DFT results

formula	symmetry	case	functional	remark	result	expt.
GaAl₅P₆	Pmm2	-	TASK	-	computed lowest direct band-gap energy E_dir 2.445 eV	-
LiIrTe₂	P3̄m1	-	B1WC	-	computed lowest direct band-gap energy E_dir 1.178 eV	-
Sc₂YAl₂N₅	R3m	-	HSE06	-	computed lowest direct band-gap energy E_dir 2.195 eV	-
LiAgSO₄	I4̄	-	PBEsol+U+D3	-	computed lowest direct band-gap energy E_dir 3.420 eV	-
CoAs2	P21/c	-	HSE06	-	computed lowest direct band-gap energy E_dir 0.381 eV	band gap 0.35 eV (thermal gap, approximate)
Sb2Se3	P21/m	-	LC-ωPBE	doubtful	computed lowest direct band-gap energy E_dir 3.847 eV	Sb2Se3 (phase not stated): smallest direct gap 1.17 eV (polycrystal, stoichiometric)
Ba₅Ta₄O₁₅	P3̄m1	-	r²SCAN50	-	computed lowest direct band-gap energy E_dir 7.951 eV	-
Mg₂BeTe₃	Cc	-	HSEsol+SOC	-	computed lowest direct band-gap energy E_dir 3.133 eV; hole conductivity effective mass (directional harmonic mean) 0.368 m₀	-
MgTa2O6	C2/m	-	HSE06	-	computed lowest direct band-gap energy E_dir 6.160 eV	MgTa2O6 (P42/mnm): band gap 4.28 eV (absorption edge in optical transmission)
CuIn₂SbSe₂	I4̄m2	-	HISS	-	computed lowest direct band-gap energy E_dir 0.651 eV; hole conductivity effective mass (directional harmonic mean) 0.177 m₀	-
Hf₂TiS₆	C2/m	-	HSE06	-	computed lowest direct band-gap energy E_dir 1.365 eV	-
zinc-blende SiGe	-	-	DD-RSH-CAM	-	computed lowest direct band-gap energy E_dir 2.401 eV	-
Cd₃SSe₂	I4̄m2	-	r²SCAN0	-	computed lowest direct band-gap energy E_dir 2.513 eV	-
HfTiO4	I41md	+2.4% uniaxial strain along [001]	r2SCAN	-	computed lowest direct band-gap energy E_dir 2.828 eV	-
InGa2Al3Sb6	P3m1	-	r²SCAN50	-	computed lowest direct band-gap energy E_dir 2.826 eV	-
AgCuMgSiTe₄	I4̄	lattice fixed to that of AgCuCdSiTe₄	HSEsol	-	computed lowest direct band-gap energy E_dir 1.535 eV	-
CaFeO4	I41/a	-	r²SCANh	-	computed lowest direct band-gap energy E_dir 2.573 eV; largest atomic spin magnetic moment 1.399 μ_B	-
Rb₂KI₃	P3̄m1	-	HLE16	-	computed lowest direct band-gap energy E_dir 5.814 eV	-
Sc₄Ge₂Br₃Cl	Cm	lattice fixed to that of Y₄Ge₂Br₃Cl	rVV10	-	computed lowest direct band-gap energy E_dir 0.344 eV	-
SnH₄	C2/c	pressure: 8 GPa	DD-r²SCANH	-	computed lowest direct band-gap energy E_dir 5.458 eV	-
Mg₃SnSe₄	I4̄2m	-	r2SCAN	-	computed lowest direct band-gap energy E_dir 2.022 eV	-
LiInTe₂	P3̄m1	uniaxially strained by +1.5% along [112̄0]	GW (G0W0@HSE06)	-	computed lowest direct band-gap energy E_dir 1.717 eV	unstrained LiInTe2 (tetragonal, I-42d): band gap 1.5 eV (direct)
CaAgSb	F4̄3m	-	M05-2X	-	computed lowest direct band-gap energy E_dir 3.387 eV	-
Be2Zn2Se3S	Cm	-	PBEsol	-	computed lowest direct band-gap energy E_dir 2.436 eV	-
Pb3CdSSe3	R3m	-	HSE06	-	computed lowest direct band-gap energy E_dir 1.000 eV	-
Be2CdHgS4	I-4	-	WC	-	computed lowest direct band-gap energy E_dir 1.782 eV	-
GaBNP	P3m1	-4.5% biaxial strain in the (10-10) plane, other dimensions held	HSE06	-	computed lowest direct band-gap energy E_dir 1.568 eV	-
Cd₇S₅Se₂	R3m	-	r2SCAN	-	computed lowest direct band-gap energy E_dir 1.079 eV	-
SnS2	Fd-3m	-	mBJ	-	computed lowest direct band-gap energy E_dir 2.120 eV	SnS2 (CdI2 type, P-3m1): smallest direct gap 2.88 eV (single crystal, forbidden direct transitions, optical absorption)
RbRhSe₂	R3̄m	lattice fixed to that of CsRhSe₂	DD-r²SCANH	-	computed lowest direct band-gap energy E_dir 1.715 eV	-
ZnCdSn₂P₃As	P1	-	DD-r²SCANH	-	computed lowest direct band-gap energy E_dir 1.188 eV	-
H₂InBr₅	P1	-	DD-r²SCANH	-	computed lowest direct band-gap energy E_dir 5.491 eV	-